Calculated properties

## ordered GaSb0.5As1.5 in #164
r²SCAN+rVV10 results
magnetic moment: 0.00 μB/atom

## Cu1 P2 Pd1 V1 in #11
r²SCAN+rVV10 results
V/N: 13.4 A^3/atom

## Ga2 Sn2 Ti1 in #12
DFT (r2SCAN) results
density ρ: 6.78 g/cm³
E_hull (compound itself excluded from the hull): 77 meV per atom
energy of cohesion: 3.59 eV atom⁻¹
total DOS at the Fermi energy: 0.32 per eV per atom

## Mo1 O7 Ta2 in #8
r²SCAN+U results
calculated band-gap energy: 0.85 eV

## Ba1 Ca2 Fe1 La1 Mn1 Nb2 O12(310) in #9
DFT (r2SCAN) results
surface energy γ: 1.05 J/m²

## Fe1 O6 Si2 in #5
r²SCAN+U results
magnetic moment: 0.44 μB/atom

## cubic AlN in #216
hybrid DFT (HSE06) results
calculated smallest valence-to-conduction band separation at the same k-point: 5.58 eV
experimental value: AlN (F-43m): smallest direct gap = 5.93 eV (film, spectroscopic ellipsometry)

## orthorhombic LaInO3 in #62
hybrid DFT (HSE06) results
calculated smallest valence-to-conduction band separation at the same k-point: 4.34 eV
density ρ: 7.16 g/cm³
E_hull (compound itself excluded from the hull): -15 meV per atom

## P2 S1 Zn4(201) in #96
r²SCAN+rVV10 results
remark: perhaps lowered by a distortion
surface energy γ: 0.80 J/m²

## Ba1 La1 O6 V2 in #123, double counting: following, bands: pbesol, kelvin: 600
PBEsol+DMFT at 600 K, paramagnetic results
DMFT gap in the paramagnetic phase: 0.0 eV
ratio of the DMFT effective mass to the band mass: 2.52
electronic specific heat coefficient γ per formula unit from dynamical mean-field theory: 33.6 mJ/(mol K²)
maximum persistent local magnetic moment along one axis in the paramagnetic state (DMFT): 1.00 Bohr magnetons
largest instantaneous local magnetic moment along one axis from DMFT: 1.77 Bohr magnetons

## Hf1 O2 in #11
r²SCAN+rVV10 results
magnetic moment: 0.00 μB/atom

## K3AgTe2 in Ibam
DFT (r2SCAN) results
magnetic moment: 0.00 μB/atom

## Cd1 Cl3 I2 in #2
hybrid DFT (HSE06) results
calculated smallest valence-to-conduction band separation at the same k-point: 1.75 eV
calculated E_gap with SO coupling: 1.63 eV

## Cu3BeFe8O16 in C2
r²SCAN+U results
highest magnetic moment on any atom: 3.97 Bohr magnetons
magnetization: 0.00 T
energy gain of the FM state over the most stable alternative spin configuration: -48 meV per magnetic atom

## Al1 La1 Mo1 Na1 O6 in #129
hybrid DFT (HSE06) results
ΔEf: -2.67 eV atom⁻¹

## MgFeCu2 in P4/nmm
DFT (r2SCAN) results
V/N: 13.4 A^3/atom

## Ge2 Mo1 O6 in #60
DFT (r2SCAN) results
ΔEf: -1.86 eV atom⁻¹

## Ba2Si(BF4)2F6 in P1
G0W0 with the Bethe-Salpeter equation (from r²SCAN) results
calculated G0W0+BSE optical gap: 11.41 eV
lowest G₀W₀-BSE excitation energy at Q = 0: 11.43 eV
calculated Eb of the optical-gap exciton: 1.64 eV

## Nb3 O1(11-23) in #167
DFT (r2SCAN) results
surface energy γ: 1.79 J/m²

## antifluorite Li2O
DFT (r2SCAN) results
V/N: 8.0 A^3/atom
experimental value: volume = 8.19 Å³/atom (diffraction)

## low-cristobalite AlPO4 in #20
a fit to the RPA's screening (on r²SCAN's bands) results
range-separation parameter: 1.34 Å⁻¹

## Ga2 O4 Ti1 in #10
DFT (r2SCAN) results
density ρ: 4.62 g/cm³
energy of cohesion: 5.52 eV atom⁻¹

## Mo1 Nb1 O6 Sr2 in #124
DFT (r2SCAN) results
ΔEf: -2.91 eV atom⁻¹

## Be4 Mg1 N4 Zn1 in #160
hybrid DFT (HSE06) results
calculated band-gap energy: 3.31 eV